larnite (calcium orthosilicate) was studied in r²SCAN (remark: with a line 94% as strong at 975 cm⁻¹), where its strongest infrared line between 770 and 1250 cm⁻¹ equals 900 cm⁻¹.

Within GW (G₀W₀@r2SCAN), rhombohedral MgB$_2$N$_2$ (R$\bar{3}$m) is found to have a calculated band gap of 3.69 eV.

rhombohedral Sb$_3$Te$_2$ (R$\bar{3}$m) was studied in rev-vdW-DF2, where its volume equals 31.6 Å³/atom.

Within r2SCAN+rVV10, orthorhombic palladium phosphide sulfide (Pbcn) is found to have a bulk modulus of 71 GPa.

hexagonal IrTc$_6$Si (P$\bar{6}$m2) was studied in r²SCAN, where its magnetic moment equals 0.00 μB/atom.

Within r²SCAN, tetragonal Zr$_2$HfMg$_2$ (I4/mmm) is found to have a density of 6.01 g/cm³, an energy above competing phases of -4 meV/atom, a cohesive energy of 4.27 eV/atom and a states at Fermi level of 0.69 per eV per atom.

monoclinic NbTa$_2$Ti$_4$Al$_3$O$_{20}$ (Cm) (gap: HSE06) was studied in Meep, on r2SCAN with the gap of HSE06, where its mask's difference in best focus between two pitches equals 9.5 nm and its contrast of the mask's dense lines equals 100 %.

Within r2SCAN+rVV10, orthorhombic In$_4$ZnON$_4$ (Cmc2$_1$) is found to have a formation energy of -0.43 eV/atom.

Within Boltzmann equation in r2SCAN+U, rhombohedral copper(I) borate (R$\bar{3}$c) (temperature: 300) is found to have a mean lattice thermal conductivity in r2SCAN+U at 300 K of 2.80 W/(m K), a lattice thermal conductivity in its worst direction at 300 K by the Boltzmann equation in r2SCAN+U of 1.31 W/(m K), a ratio of the best direction's lattice thermal conductivity to the worst's at 300 K by the Boltzmann equation in r2SCAN+U of 2.70, a mean width of the phonons, as a share of their frequency, at 300 K by the Boltzmann equation in r2SCAN+U of 7.10 % and a share of the lattice thermal conductivity that is tunnelling between modes at 300 K by the Boltzmann equation in r2SCAN+U of 24.00 %.

The (011) face of monoclinic TaLuSr$_2$S$_6$ (P2$_1$/c) was studied in r²SCAN, where its surface energy equals 0.37 J/m2.

Within r2SCAN+rVV10, tetragonal ThPt$_2$Se$_4$ (I4$_1$/a) is found to have a volume of 22.9 Å³/atom.

CuPd2O3 (Cccm) was studied in r2SCAN+U, where its largest atomic moment equals 0.64 μB, its magnetisation equals 0.00 T and its lead of parallel spins over the best other order equals -34 meV per magnetic atom.

Within HSE06 with spin-orbit coupling, rhombohedral PbCs$_2$SbF (R3m) is found to have an overall share of the conduction edge's spins on one axis in HSE06 of 50 %, an excess of the least direct gap over the band gap with spin-orbit coupling in HSE06 of 0.00 eV, a valley splitting of the valence edge in HSE06 of 0.000 meV, a share of Rashba's pattern in the conduction edge's spins in HSE06 of 100 % and a share of Rashba's pattern in the valence edge's spins in HSE06 of 0.00 %.

Within r2SCAN+rVV10, wurtzite aluminium antimonide is found to have a mean linear thermal expansion at 300 K in the full quasi-harmonic approximation by r2SCAN of 4.3 10⁻⁶/K and a share of the positive part of the expansion at 300 K that modes with a negative Grüneisen parameter cancel, by r2SCAN with dispersion forces of 30 %. In experiments on AlSb (zincblende, F-43m), the linear thermal expansion coefficient is 4.88 10⁻⁶/K.

Within PBEsol, tetragonal ScLuSe$_2$ (P4/mmm) is found to have a bulk modulus of 92 GPa.

Within r²SCAN, the (110) face of tetragonal ZnY$_5$Se$_4$ (I4/m) is found to have a surface energy of 0.77 J/m2.

Within r2SCAN's bands fitted to HSE06's (with spin-orbit coupling), tetragonal PtSr$_4$As$_2$ (I$\bar{4}$2d) (temperature: 900, bands: hse06, carriers: electrons, doping: 19) is found to have a band gap of the bands used, in HSE06 with spin-orbit coupling of 1.37 eV.

Within r²SCAN, tetragonal IrRhCa (P4$_1$22) is found to have a largest atomic moment of 0.31 μB, a magnetisation of 0.12 T, a size of the spin polarisation at Fermi level of 16 % and a lead of parallel spins over the best other order of 8 meV per magnetic atom.

Within r²SCAN, orthorhombic Sn$_2$ZrO$_6$ (Pmn2$_1$) is found to have a formation energy of -2.47 eV/atom.

tetragonal Mg$_4$GeSe$_5$ (I4/m) was studied in HSE06, where its calculated band gap equals 1.55 eV.

orthorhombic scandium orthotantalate (Cmmm) was studied in r2SCAN+U, where its shear modulus equals 102 GPa and its Young's modulus equals 263 GPa.

The (211) face of cubic Ru$_4$Zr$_3$Er (Im$\bar{3}$m) was studied in r2SCAN+U, where its surface energy equals 2.37 J/m2.

Within r²SCAN, monoclinic Sr$_2$Si$_5$N$_8$ (Cc) is found to have a magnetic moment of 0.00 μB/atom.

Within HSE06, rhombohedral Ti$_4$La$_2$O$_{11}$ (R$\bar{3}$c) is found to have a calculated least direct gap of 3.77 eV and a calculated band gap with spin-orbit coupling of 3.71 eV.

monoclinic Ta$_3$TiCu$_3$O$_{11}$ (Cc) was studied in r²SCAN, where its bulk modulus equals 211 GPa.

Within r²SCAN, hexagonal Ir$_4$YCa (P$\bar{6}$m2) is found to have a density of 14.01 g/cm³, an energy above competing phases of -5 meV/atom, a cohesive energy of 6.49 eV/atom and a states at Fermi level of 0.63 per eV per atom.

Within Meep, on r2SCAN with the gap of G₀W₀@r2SCAN, trigonal Cd$_6$Nd$_2$S$_9$ (P$\bar{3}$1m) (gap: G0W0, wavelength: 193, period: 100, width: 30, height: 150) is found to have a wire-grid extinction ratio at 193 nm of 41.0 dB and a wire-grid transmittance at 193 nm of 26 %.

Within r²SCAN, tetragonal VTaCu$_2$Li$_4$S$_8$ (P$\bar{4}$m2) is found to have a magnetic moment of 0.00 μB/atom.

Within r²SCAN, rhombohedral Pd$_3$TeO$_6$ (R$\bar{3}$) is found to have a volume of 11.8 Å³/atom.

hexagonal Hg$_2$Y (P$\bar{6}$2m) was studied in PBEsol, where its volume equals 23.1 Å³/atom. Experimentally, Hg2Y (P6/mmm) has a volume of 23.23 Å³/atom (diffraction).

monoclinic Mg$_2$InO$_5$B (P2/m) (temperature: 300) was studied in r²SCAN, where its lattice thermal conductivity along c at 300 K by the Boltzmann equation in r2SCAN equals 10.56 W/(m K).

tetragonal MoPb$_2$O$_4$ (P$\bar{4}$2$_1$c) was studied in r2SCAN+U, where its density equals 7.93 g/cm³ and its energy above competing phases equals 16 meV/atom.